Simulation summary

* Mo₂CuAl [P4/mmm]: GGA-PBE calculated VBM–CBM gap 0.0 eV
* IrCo₂Pt [C2/m], -1% biaxial strain in the (001) plane: PET-OMat-S (machine-learned potential) E(ε) − E(0) 3.020 meV per atom, mean in-plane stress σ_∥ (positive = tensile) -3.662 GPa
* WMoTe4 [P21/m], +1.6% biaxial strain in the (001) plane: PBE+D3(BJ) longest Mo–X distance (X = first-shell neighbor) 2.919 angstrom, lattice strain perpendicular to the (001) planes -1.499 %
* Ga₂AlNBi₂ [I-4m2]: GGA-PBE formation enthalpy 0.3 eV atom⁻¹
* Hf₃Zr₂O₁₀ [I4/mmm]: GGA-PBEsol (remark: doubtful) hole effective mass m_h* harmonically averaged over directions 0.731 m0
* ZnCd₃O₄ [I4mm]: rVV10 formation enthalpy -1.0 eV atom⁻¹
* Cd4ZnTe5 [Cm]: GGA-PBEsol minimum distance from Zn to its nearest neighbors 2.630 angstrom, longest Zn–X distance (X = first-shell neighbor) 2.667 angstrom
* L12 Pt3Ag [Pm-3m], +1.5% biaxial strain in the (110) plane: GGA-PBEsol (remark: doubtful) avg. Fermi velocity v_F 3.941 10⁵ m/s
* Al₂BN₃, sheet, +2% biaxial strain in its plane: GGA-PBEsol mean nearest-neighbor separation 1.608 angstrom, z_max − z_min of the atomic positions 0.000 angstrom, minimum distance from B to its nearest neighbors 1.493 angstrom, longest B–X distance (X = first-shell neighbor) 1.493 angstrom
* GeSi2N4 [Pm], -3% uniaxial strain along [001]: SevenNet-0+D3(BJ) (machine-learned potential) volume per atom 11 A^3/atom
* HfCoNiSi₂ [I-4m2], -2.4% biaxial strain in the (001) plane: GGA-PBEsol lattice strain perpendicular to the (001) planes 2.386 %
* Mo₃TaS₈ [P-6m2]: MACE-MPA-0 (machine-learned potential) (remark: doubtful: it includes the strain energy of another functional's geometry) formation enthalpy -0.9 eV atom⁻¹
* BAl₅N₆ [R32]: PBE0 calculated VBM–CBM gap 5.6 eV
* cubic perovskite BaTiO₃, +2% biaxial strain in the (001) plane: MACE-MPA-0 (machine-learned potential) volume per atom 13 A^3/atom; vs observed: unstrained BaTiO3 (Pm-3m): volume = 12.89 Å³/atom (diffraction)
* Ba2TiMoS6 [P-3m1]: MACE-MPA-0 (machine-learned potential) second-order elastic constant C11 73.73 GPa, second-order elastic constant C12 36.38 GPa, second-order elastic constant C13 20.18 GPa, second-order elastic constant C33 96.16 GPa, second-order elastic constant C44 -4.48 GPa
* CsCl-type HfCo: GGA-PBEsol (remark: not the ground state) volume per atom 15 A^3/atom; vs observed: volume = 15.84 Å³/atom (diffraction)